According to HSE06@PBE, the (11-20) surface of Al2PAs (space group R3m) (7.9 Å film) has an EA of 4.06 eV. According to PBE, B2 MgAu (space group Pm-3m) has a DOS near E_F (about ±0.2 eV) of 0.272 states/eV per atom and an average band velocity magnitude at E_F of 13.05 10⁵ m/s. At the EAM (force field) level, the (0 1 0) orthorhombic TiTa surface (space group Cmmm, No. 65) (t_film = 9.3 Å) shows a specific surface energy of 1.65 J m⁻². According to PBE, hexagonal TaNb₂N₃ (space group P6̄m2, No. 187) has a DOS near E_F (about ±0.4 eV) of 0.106 states/eV per atom. According to PBEsol, hexagonal PdIr₃Co₁₂ (space group P6̄m2, No. 187) has an E_f of 0.09 eV/atom. According to LDA, neutral antisite Nb on the Al sublattice in L21 NbRu₂Al (32-site supercell) (remark: doubtful) has a DOS near E_F (about ±0.4 eV) of 0.252 states/eV per atom. According to MACE-MPA-0 (machine-learned potential), orthorhombic SrPbO₃ (space group Cmcm, No. 63) has an E_f of -1.87 eV/atom. When SrPbO3 (Pnma) is measured, the formation enthalpy is -949.4 kJ/mol (powder, 298.15 K, isoperibol solution calorimetry in 6M HCl). According to HSE06@PBE, cotunnite-type SrH₂ has a theoretical lowest direct bandgap of 4.963 eV. At the PBEsol level, the (11-20) surface of PbCdTe2 (space group R-3m) (6.6 Å film) shows a specific surface energy of 0.44 J m⁻². According to WC, La3TiO6 (space group P-62m) has a DOS near E_F (about ±0.4 eV) of 0.462 states/eV per atom, a degree of spin polarisation around E_F of 43.37 % and a largest on-site spin moment of 0.521 Bohr magnetons. According to PET-OMat-S (machine-learned potential), monoclinic Si₂SeS₃ (space group C2, No. 5) has an isotropic aggregate V_S of 2.485 km/s and a θ_D^el of 281.6 K. According to PBEsol, a sheet of Pb2Sn2I7Br (remark: doubtful) has an EA of 3.96 eV. According to LAK, a sheet of BN (space group Fmm2) (3 layers) has an ionisation energy of 5.95 eV. At the PBE level, the (110) surface of zinc-blende BP (space group F-43m) (16.0 Å film) (remark: doubtful: it includes the strain energy of another functional's geometry) shows a specific surface energy of 1.98 J m⁻². At the PBE level, a neutral missing O atom (site 1 of 2) in orthorhombic SiO₂ (space group Pna2₁, No. 33) (24-site supercell) shows a mean outward displacement of first-shell atoms from the defect site of -0.302 angstrom and a largest host-atom relaxation distance of 0.679 angstrom. At the r2SCAN level, monoclinic Al₅In₃Ga₂As₁₀ (space group Pm, No. 6) shows an In–neighbour distance averaged over the 4 closest atoms of 2.609 angstrom and an Al–neighbour distance averaged over the 4 closest atoms of 2.467 angstrom.